First-principles data

antifluorite Li2S in Fm-3m by r2SCAN → atomic volume 16 A^3/atom; vs expt.: volume 15.62 Å³/atom (diffraction)
α-GeTe in R3m, +2.4% uniaxial strain along [0001] by PBEsol → elastic strain energy 2.002 meV atom⁻¹, uniaxial stress (tension positive) 1.044 GPa
HfWO<sub>5</sub> in No. 31 by PET-OMAD-S (machine-learned potential) → atomic volume 14 A^3/atom
Ag2S4TiW in P3m1, 1 GPa by PBE → net magnetization 0.0 μB/atom
rutile TiO2 in P42/mnm, -0.75% biaxial strain in the (001) plane by PBE (remark: without LO-TO splitting) → highest-frequency Γ mode without LO–TO splitting 793 cm⁻¹; vs expt.: unstrained TiO2 (rutile, P42/mnm): highest zone-centre phonon 826 cm⁻¹ (Raman-active B2g mode)
Sr2RhO2S2 in Imm2, +1.5% uniaxial strain along [001] by PBE → unit-cell parameter a 4.008 angstrom, unit cell dimension b 4.526 angstrom, c-axis length 14.54 angstrom, ρ<sub>calc</sub> 4.713 g/cm3, ⟨d<sub>NN</sub>⟩ 2.302 angstrom, shortest S nearest-neighbour distance 2.345 angstrom
Li<sub>2</sub>MnCoP<sub>2</sub> in No. 115, ε<sub>biax</sub> = -0.5% in the (001) plane by PBE → unit-cell parameter a 3.686 angstrom, c-axis length 5.907 angstrom, ρ<sub>calc</sub> 3.924 g/cm3, ⟨d<sub>NN</sub>⟩ 2.353 angstrom, shortest Li nearest-neighbour distance 2.614 angstrom, longest Li–X distance (X = first-shell neighbor) 2.758 angstrom
TaSiC<sub>2</sub> in No. 156, P3m1 site ordering, fraction of unlike pairs = 38% by SevenNet-0 (machine-learned potential) → formation enthalpy -0.2 eV per atom
LaYO<sub>3</sub> in No. 156, ε<sub>biax</sub> = -2.4% in the (0001) plane by rev-vdW-DF2 → elastic strain energy 14.85 meV atom⁻¹, ⟨σ<sub>∥</sub>⟩ (tension positive) -6.682 GPa
hcp Cd in P63/mmc by RPBE → resistivity–mean free path product in the basal plane 9.977 10⁻¹⁶ Ω m², ρλ figure of merit for c-axis transport 10.77 10⁻¹⁶ Ω m²
CrS<sub>2</sub>, sheet by r2SCAN (remark: doubtful) → work function 5.2 eV
ordered Ge<sub>2.5</sub>Si<sub>0.5</sub>N<sub>4</sub> in No. 216 by PET-MAD-S 1.6 (machine-learned potential) → lowest zone-center optical phonon frequency (negative if imaginary) 152.8 cm⁻¹
Sn<sub>4</sub>ZnSe<sub>5</sub> in No. 139 by BLYP → formation enthalpy -0.5 eV per atom
SnBi<sub>4</sub>Te<sub>7</sub> in No. 164, ε<sub>biax</sub> = +1.5% in the (0001) plane by rev-vdW-DF2 → elastic strain energy 2.850 meV atom⁻¹, ⟨σ<sub>∥</sub>⟩ (tension positive) 0.878 GPa
Mn<sub>2</sub>OTe in No. 25, using the Mn<sub>2</sub>OSe cell parameters by PBEsol → density of states within about 0.2 eV of the Fermi energy 0.389 states/eV per atom, mean Fermi velocity ⟨v<sub>F</sub>⟩ 2.543 10⁵ m/s, max. atomic spin moment m<sub>s</sub> 3.198 μ_B
CoZrP<sub>2</sub> in No. 129, +2% [001] uniaxial strain by PBE → density of states within about 0.2 eV of the Fermi energy 0.610 states/eV per atom, elastic strain energy 3.605 meV atom⁻¹, uniaxial stress (tension positive) 4.147 GPa
RuNi<sub>3</sub>Si<sub>8</sub> in No. 123 by GFN1-xTB (tight binding) (remark: without LO-TO splitting) → highest-frequency Γ mode without LO–TO splitting 295 cm⁻¹
PbCdSeTe in No. 38 by PBE+D3(BJ) → atomic volume 29 A^3/atom
gupeiite (Fe<sub>3</sub>Si) by MS2 (remark: doubtful: it includes the strain energy of another functional's geometry) → formation enthalpy -0.2 eV per atom; vs expt.: formation enthalpy -94.13 kJ/mol
In<sub>3</sub>PAsSb in No. 156 by PBE (remark: doubtful) → G<sub>VRH</sub> 15.52 GPa, modulus of elasticity (Hill average) 41.85 GPa, elastic modulus C<sub>11</sub> 66.76 GPa, elastic modulus C<sub>12</sub> 44.98 GPa, elastic modulus C<sub>13</sub> 25.09 GPa, elastic modulus C<sub>33</sub> 91.12 GPa
SnGeSi6 in P1, P1 order with 56% unlike pairs by PBE → ρ<sub>calc</sub> 3.320 g/cm3, ⟨d<sub>NN</sub>⟩ 2.401 angstrom, unit-cell parameter a 7.986 angstrom, unit cell dimension b 8.925 angstrom, c-axis length 8.930 angstrom
β-CoGa by PBE → density of states within about 0.2 eV of the Fermi energy 0.630 states/eV per atom, mean Fermi velocity ⟨v<sub>F</sub>⟩ 2.672 10⁵ m/s
fluorite HfH2 in Fm-3m by PBEsol → atomic volume 9 A^3/atom; vs expt.: HfH2 (I4/mmm): volume 8.79 Å³/atom (diffraction)
Mg2Zn3O5 in Cm, -1% biaxial strain in the (001) plane by AM05 → average electron effective mass 0.25 m₀
Sn<sub>3</sub>ICl<sub>5</sub>, sheet by PBEsol → ⟨d<sub>NN</sub>⟩ 2.869 angstrom, thickness excluding van der Waals radii 3.434 angstrom, unit-cell parameter a 7.338 angstrom, Sn-site bond length averaged over the 6 nearest neighbours 2.899 angstrom
Sr2CuTl2O6 in Cmce by MACE-MPA-0 (machine-learned potential) → G<sub>VRH</sub> 38.84 GPa, modulus of elasticity (Hill average) 98.58 GPa
CuSn in No. 221 by r2SCAN → computed band gap 0.0 eV
TiSnS<sub>2</sub>Se<sub>2</sub> in No. 156, using the HfSnS<sub>2</sub>Se<sub>2</sub> cell parameters by PBE (remark: doubtful) → average electron effective mass 0.75 m₀
hcp Au in No. 194, ε<sub>biax</sub> = -0.8% in the (11-20) plane by PET-OMat-S (machine-learned potential) → lowest zone-center optical phonon frequency (negative if imaginary) 42.86 cm⁻¹
PbSnSeTe in No. 123, ε<sub>biax</sub> = -2% in the (001) plane by PET-OMat-S (machine-learned potential) → elastic strain energy 9.686 meV atom⁻¹, ⟨σ<sub>∥</sub>⟩ (tension positive) -2.582 GPa
SnSi<sub>11</sub> in No. 5 by GW (G0W0@PBE) → computed minimum vertical band gap 1.105 eV
MnPtNi<sub>6</sub> in No. 25 by PET-OMat-S (machine-learned potential) → atomic volume 12 A^3/atom